## skutterudite IrSb3
r2SCAN results
lattice constant a: 9.327 Å
density: 9.127 g/cm³
mean distance to the nearest neighbour: 2.635 Å
shortest distance from Ir to its first shell of neighbours: 2.635 Å
longest distance from Ir to its first shell of neighbours: 2.635 Å
expt.: a = 9.253 Å (skutterudite, 298 K), density = 9.32 g/cm³ (300 K)

## Y4PTe3 in Pm-3m
PBE results
lattice constant a: 6.053 Å
density: 5.760 g/cm³
mean distance to the nearest neighbour: 3.027 Å

## ordered Ge0.5SiSn0.5C in Imm2
r2SCAN results
lattice constant a: 3.113 Å
lattice constant b: 11.48 Å
lattice constant c: 4.973 Å
density: 5.074 g/cm³
mean distance to the nearest neighbour: 2.047 Å

## Ga7Fe5Nd in Imm2
PBE results
lattice constant a: 5.073 Å
lattice constant b: 8.752 Å
lattice constant c: 8.738 Å

## Fe2Cr2Bi2O9 in P2_1/c
PBE+U results
lattice constant a: 6.098 Å
lattice constant b: 8.523 Å
lattice constant c: 8.080 Å
β of the conventional cell: 90.10 °

## AgCaAs in P-62m, biaxial ε∥ = +1.6%, (0001) plane
PBE results
lattice constant a: 7.372 Å
lattice constant c: 4.261 Å
density: 5.537 g/cm³
mean distance to the nearest neighbour: 2.880 Å
shortest distance from Ag to its first shell of neighbours: 2.802 Å
longest distance from Ag to its first shell of neighbours: 3.396 Å
expt.: unstrained AgCaAs (P-62m): a = 7.208, c = 4.27 Å (powder XRD)

## Ni3FeK4F12 in Cmmm
PBE+U results
lattice constant a: 8.218 Å
lattice constant b: 16.29 Å
lattice constant c: 4.112 Å

## AlCo in R-3m
PBEsol results
lattice constant a: 2.682 Å
lattice constant c: 11.50 Å
density: 5.971 g/cm³
mean distance to the nearest neighbour: 2.465 Å
shortest distance from Al to its first shell of neighbours: 2.465 Å
longest distance from Al to its first shell of neighbours: 2.682 Å
expt.: AlCo (B2, Pm-3m): density = 6.14 g/cm³ (from lattice parameters)

## ZnHg2Be in P2_1, uniaxial strain ε = -1% along [001]
PBEsol results
lattice constant a: 4.719 Å
lattice constant b: 4.824 Å
lattice constant c: 6.300 Å
density: 11.18 g/cm³
mean distance to the nearest neighbour: 2.432 Å
shortest distance from Be to its first shell of neighbours: 2.363 Å

## Mn2Fe2PtNi5 in P4mm, -1% uniaxial strain along [001]
PBE results
lattice constant a: 2.667 Å
lattice constant c: 17.13 Å
density: 9.675 g/cm³
mean distance to the nearest neighbour: 2.527 Å
shortest distance from Pt to its first shell of neighbours: 2.660 Å
longest distance from Pt to its first shell of neighbours: 2.667 Å

## AgAuMg2 in Fm-3m
LDA results
lattice constant a: 6.439 Å
density: 8.795 g/cm³
mean distance to the nearest neighbour: 2.788 Å
shortest distance from Mg to its first shell of neighbours: 2.788 Å
longest distance from Mg to its first shell of neighbours: 2.788 Å

## hexagonal perovskite NiRbCl3
PBEsol results
lattice constant a: 6.875 Å
lattice constant c: 5.811 Å
density: 3.497 g/cm³
mean distance to the nearest neighbour: 2.581 Å
shortest distance from Ni to its first shell of neighbours: 2.366 Å
longest distance from Ni to its first shell of neighbours: 2.366 Å
expt.: a = 6.955, c = 5.906 Å (diffraction)

## Bi2Mn2Ba2O in P6_3/mmc
PBEsol results
remark: not the ground state
lattice constant a: 4.734 Å
lattice constant c: 19.86 Å
density: 7.051 g/cm³
mean distance to the nearest neighbour: 2.546 Å
expt.: a = 4.803, c = 20.097 Å (diffraction)

## ScTaCl8 in P2
PBE+D3(BJ) results
lattice constant a: 6.130 Å
density: 3.175 g/cm³
mean distance to the nearest neighbour: 2.341 Å
β of the conventional cell: 107.4 °
shortest distance from Cl to its first shell of neighbours: 2.259 Å
longest distance from Cl to its first shell of neighbours: 2.543 Å

## SnSSe in P-3m1
PBE+D3(BJ) results
lattice constant a: 3.754 Å
lattice constant c: 11.81 Å
density: 5.291 g/cm³
mean distance to the nearest neighbour: 2.642 Å
shortest distance from S to its first shell of neighbours: 2.611 Å
longest distance from S to its first shell of neighbours: 2.611 Å
expt.: a = 3.723 Å (CdI2 type (C6))

## Zn2Ni7CoLa2 in P-6m2, biaxial ε∥ = +1%, (0001) plane
PBEsol results
lattice constant a: 5.087 Å
lattice constant c: 7.728 Å
density: 8.422 g/cm³
mean distance to the nearest neighbour: 2.498 Å
shortest distance from Zn to its first shell of neighbours: 2.438 Å
longest distance from Zn to its first shell of neighbours: 2.454 Å